Calculated properties

DD-PBE0 gives Li2H4O2BrI (Pmm2) a calculated maximum bandgap in the neighbourhood of the Fermi energy of 6.202 eV and a calculated occupied-unoccupied gap of 6.202 eV.
optB86b-vdW predicts that a two-dimensional structure of ordered SnS₀.₂₅Se₁.₇₅ has a calculated maximum bandgap in the neighbourhood of the Fermi energy of 0.799 eV and a calculated occupied-unoccupied gap of 0.799 eV.
evGW@r2SCAN predicts that Ga at the As position (Ga(As)) (site 3 of 4) in AsS₂ (#4) (1 in 8) has a calculated maximum bandgap in the neighbourhood of the Fermi energy of 2.692 eV and a calculated occupied-unoccupied gap of 2.692 eV.
hybrid DFT (HSE06) predicts that Se at the O position (Se(O)) (site 3 of 4) in NaH₂S₂O₄ (#5) (6.25% Se) has a calculated maximum bandgap in the neighbourhood of the Fermi energy of 4.355 eV and a calculated occupied-unoccupied gap of 4.355 eV.
HSE06+D3(BJ) gives Te at the S position (Te(S)) in ordered W₀.₂₅Mo₀.₇₅S₀.₅Se₁.₅ (#187) (1 in 6) a calculated maximum bandgap in the neighbourhood of the Fermi energy of 1.094 eV and a calculated occupied-unoccupied gap of 1.094 eV.
DD-PBE0 gives Sc₂MnTeO₈ (#65) a calculated maximum bandgap in the neighbourhood of the Fermi energy of 2.280 eV, a calculated occupied-unoccupied gap of 2.280 eV and a maximum atom-resolved spin moment of 2.704 μ_B.
Experiment gives CdSnP2 (I-42d) a band gap of 1.17 eV (chalcopyrite, direct, lowest interband transition A). hybrid DFT (HSE06) predicts that chalcopyrite CdSnP2 (I-42d) has a calculated maximum bandgap in the neighbourhood of the Fermi energy of 1.165 eV and a calculated occupied-unoccupied gap of 1.165 eV.
DD-RSH-CAM gives a neutral Na monovacancy (V(Na)) in Na₂H₄AlO₄Cl (#129) (48-atom cell) a calculated maximum bandgap in the neighbourhood of the Fermi energy of 7.048 eV, a calculated occupied-unoccupied gap of 1.302 eV, a net magnetic moment of the simulation cell (spin only) of 1 μ_B and a maximum atom-resolved spin moment of 0.127 μ_B.
vdW-DF-cx predicts that a neutral Pt interstitial in RbPtO6I (P312) (27-atom cell) has a calculated maximum bandgap in the neighbourhood of the Fermi energy of 0.884 eV and a calculated occupied-unoccupied gap of 0.884 eV.
Measurements on Mg2SiO4 (forsterite, Pnma) find a band gap of 8.7 eV (300 K, normal-incidence specular reflectance). DD-RSH-CAM predicts that spinel Mg₂SiO₄ has a calculated maximum bandgap in the neighbourhood of the Fermi energy of 9.387 eV and a calculated occupied-unoccupied gap of 9.387 eV.
hybrid DFT (HSE06) predicts that ordered AlP₀.₂₅As₀.₇₅ (#115) has a calculated maximum bandgap in the neighbourhood of the Fermi energy of 1.993 eV and a calculated occupied-unoccupied gap of 1.993 eV.
hybrid DFT (HSE06) predicts that S at the O position (S(O)) (site 2 of 2) in MgIn₂GeO₆ (#146) (1 in 24) has a calculated maximum bandgap in the neighbourhood of the Fermi energy of 3.120 eV and a calculated occupied-unoccupied gap of 3.120 eV.
r2SCAN+D3(BJ) gives Te at the S position (Te(S)) (site 2 of 5) in ordered Hf₀.₈Zr₀.₂SSe (#156) (1 in 15) a calculated maximum bandgap in the neighbourhood of the Fermi energy of 0.647 eV and a calculated occupied-unoccupied gap of 0.647 eV.
DFT (LDA) predicts that CsNa₂TaS₄ (#121) has a calculated maximum bandgap in the neighbourhood of the Fermi energy of 2.407 eV and a calculated occupied-unoccupied gap of 2.407 eV.
In the lab, undoped Li2ZnSnSe4 (monoclinic, Pc) shows a band gap of 1.87 eV. hybrid DFT (HSE06) predicts that Ag at the Li position (Ag(Li)) (site 1 of 2) in wurtz-kesterite Li₂ZnSnSe₄ (1 in 8) has a calculated maximum bandgap in the neighbourhood of the Fermi energy of 2.352 eV and a calculated occupied-unoccupied gap of 2.352 eV.
hybrid DFT (HSE06) predicts that Hg substituting for In (site 2 of 2) in In4Al3Sb7 (Imm2) (1 in 8) has a calculated maximum bandgap in the neighbourhood of the Fermi energy of 0.656 eV and a calculated occupied-unoccupied gap of 0.000 eV.
hybrid DFT (HSE06) predicts that Sb substituting for S (next to 4 Zn) in Mg3Zn4S2Se5 (R3m) (1 in 6) has a calculated maximum bandgap in the neighbourhood of the Fermi energy of 1.088 eV, a calculated occupied-unoccupied gap of 0.714 eV, a net magnetic moment of the simulation cell (spin only) of 1 μ_B and a maximum atom-resolved spin moment of 0.280 μ_B.
Measurements on undoped BiSI (Pnma) find a band gap of 1.63 eV (band-edge photoluminescence peak at room temperature). r2SCAN+D3(BJ) predicts that a neutral Bi monovacancy (V(Bi)) in demicheleite-(I) (BiSI) (24-atom cell) has a calculated maximum bandgap in the neighbourhood of the Fermi energy of 0.645 eV and a calculated occupied-unoccupied gap of 0.421 eV.
HLE16 gives MgV₄O₁₀ (#2) a calculated maximum bandgap in the neighbourhood of the Fermi energy of 0.876 eV and a calculated occupied-unoccupied gap of 0.198 eV.
DFT (r2SCAN) gives substitutional zinc on the boron site in AgBGeO4 (I-4, #82) (sublattice concentration 1/4) a calculated maximum bandgap in the neighbourhood of the Fermi energy of 1.868 eV and a calculated occupied-unoccupied gap of 0.000 eV.
Measurements on CdSe (P63mc) find a band gap of 1.75 eV (n-type). r2SCANh gives Si at the Se position (Si(Se)) in wurtzite CdSe (#186) (1 in 18) (remark: doubtful) a calculated maximum bandgap in the neighbourhood of the Fermi energy of 0.685 eV and a calculated occupied-unoccupied gap of 0.685 eV.
Measurements on undoped CdSiP2 (chalcopyrite, I-42d) find a band gap of 2.2 eV (298 K). DFT (r2SCAN) gives Pb at the Cd position (Pb(Cd)) in CdSiP₂ chalcopyrite (1 in 10) a calculated maximum bandgap in the neighbourhood of the Fermi energy of 0.698 eV and a calculated occupied-unoccupied gap of 0.536 eV.
hybrid DFT (HSE06) gives C at the As position (C(As)) (site 2 of 2) in ordered InP₀.₂₅As₀.₅Sb₀.₂₅ (#82) (1 in 8) a calculated maximum bandgap in the neighbourhood of the Fermi energy of 0.344 eV and a calculated occupied-unoccupied gap of 0.000 eV.
hybrid DFT (HSE06) predicts that Sb at the As position (Sb(As)) (site 4 of 4) in ordered In₀.₈Ga₀.₂P₀.₂As₀.₈ (#8) (12.5% Sb) has a calculated maximum bandgap in the neighbourhood of the Fermi energy of 0.537 eV and a calculated occupied-unoccupied gap of 0.537 eV.